Calculations on ordered Ta0.5Nb0.5Sb (Cc) with r2SCAN0 (remark: doubtful: it includes the strain energy of another functional's geometry) yield an energy relative to the Pc order of 0.159 meV/atom.

With MACE-MPA-0 (machine-learned potential), we obtain for NaCoCl3 (Cmcm) (-0.8% biaxial strain in the (001) plane) a volume of 20.4 Å³ per atom.

When BaTiO3 (Pm-3m) is measured, the band gap is 3.41 eV (thermal gap from high-temperature equilibrium conductivity (above 600 C), conductivity minimum vs PO2). Calculations on cubic perovskite barium titanium oxide with HSEsol yield a calculated smallest direct gap of 3.174 eV.

With rev-vdW-DF2, we obtain for Sn3SeO6 (P-1) a lattice constant a of 5.616 Å, a lattice constant b of 7.234 Å, a lattice constant c of 8.266 Å, a density of 5.368 g/cm³, a mean distance to the nearest neighbour of 1.938 Å and a shortest distance from Sn to its first shell of neighbours of 2.166 Å.

Calculations on Hf3Ni2Si3 (Cmcm) (+1.5% biaxial strain in the (001) plane, other dimensions held) with optB88-vdW yield a density of states within about 0.4 eV of the Fermi level of 0.475 states/eV per atom.

With DFT (LDA), we obtain for scandium orthotantalate (ScTaO4) (Cmc21) (remark: doubtful: it includes the strain energy of another functional's geometry) a formation energy of -3.40 eV per atom.

Calculations on VMoSe2Te2 (P-6m2) with DFT (LDA) yield a volume of 21.7 Å³ per atom.

With DFT-r2SCAN, we obtain for a nanosheet of ordered W0.5Mo0.5S2 (-0.5% biaxial strain in its plane) an energy relative to the unstrained cell of 0.964 meV/atom and a mean in-plane stress, positive in tension of -0.941 N/m.

With DFT-r2SCAN, we obtain for CsSrWNbO6 (F-43m) a formation energy of -2.60 eV per atom.

Calculations on NdGeSi (Imma) (-4.5% biaxial strain in the (001) plane) with DFT (LDA) yield a largest spin moment on one atom of 3.233 μB.

Calculations on SrPbSn2O6 (Pmm2) with DFT-r2SCAN (remark: doubtful) yield a hole mass (harmonic mean over directions) of 1.696 m_e.

With DFT-PBEsol, we obtain for RuB2 (Pmmn) (+1% uniaxial strain along [001]) a lowest optical phonon at the zone centre (negative if imaginary) of 137.8 cm⁻¹.

With AM05, we obtain for Hf2Ti2CN3 (R3m) a density of states within about 0.2 eV of the Fermi level of 0.361 states/eV per atom.

Calculations on Cu2O (Pn-3m) with revPBE yield a lowest optical phonon at the zone centre (negative if imaginary) of 74.75 cm⁻¹.

With DFT (LDA), we obtain for Mg2Hg3Te5 (Imm2) (+1.5% shear strain between [100] and [010]) an electron effective mass of 0.03 electron masses.

Experimentally, unstrained SiO2 (P42/mnm) has an optical gap of 8.75 eV (single crystal, 290 K, optical absorption threshold). Calculations on alpha-quartz silicon dioxide (P3221) (+1.2% biaxial strain in the (0001) plane) with DFT-PBEsol yield a calculated smallest direct gap of 5.918 eV.

Calculations on a nanosheet of SnGeSSe with DFT-HSE06 (remark: doubtful) yield an electron affinity of 3.46 eV.

Measurements on unstrained MgO (Fm-3m) find a band gap of 7.8 eV. With vdW-DF, we obtain for B4 magnesia (+1.5% biaxial strain in the (11-20) plane) a calculated band gap of 3.43 eV.

With DFT-PBEsol, we obtain for Ti4Nb4Si5Ge3 (Pm) (+1.5% uniaxial strain along [100]) a longest distance from Ge to its first shell of neighbours of 3.121 Å and a mean transverse strain of -0.595 %.

With optB88-vdW, we obtain for half-Heusler TiPdSn (F-43m) a bulk modulus of 114 GPa.

With DFT-PBE, we obtain for LiV2O4 (P21/m) (-3% uniaxial strain along [001]) a lattice constant a of 5.054 Å, a lattice constant b of 5.809 Å, a lattice constant c of 5.136 Å, a density of 3.808 g/cm³, a mean distance to the nearest neighbour of 1.917 Å and a shortest distance from O to its first shell of neighbours of 1.854 Å.

Calculations on MnZnO2 (P-6m2) with DFT (LDA) (remark: not the ground state) yield a formation energy of -1.32 eV per atom.

Calculations on LiTiO2 (I41/amd) with DFT-PBE yield a density of states within about 0.2 eV of the Fermi level of 0.317 states/eV per atom.

Calculations on Ti2PdPtSi4 (Pm) (on the lattice of Ti2PdNiSi4) with MS2 (remark: doubtful) yield a density of states within about 0.2 eV of the Fermi level of 0.216 states/eV per atom.